Computed values

| formula | space group | theory | cell volume per atom [Å3/atom] | experiment |
|---|---|---|---|---|
| Zr₂N₂Se | No. 194 | r2SCAN | 15.3 | - |
| ScAlCO | No. 156 | r2SCAN | 11.6 | ScAlCO (R-3m): volume 11.55 Å³/atom (293 K, diffraction) |
| CaTl₂ | No. 194 | r2SCAN | 28.9 | - |
| K₂Pd₃O₄ | No. 166 | PBEsol | 17.6 | - |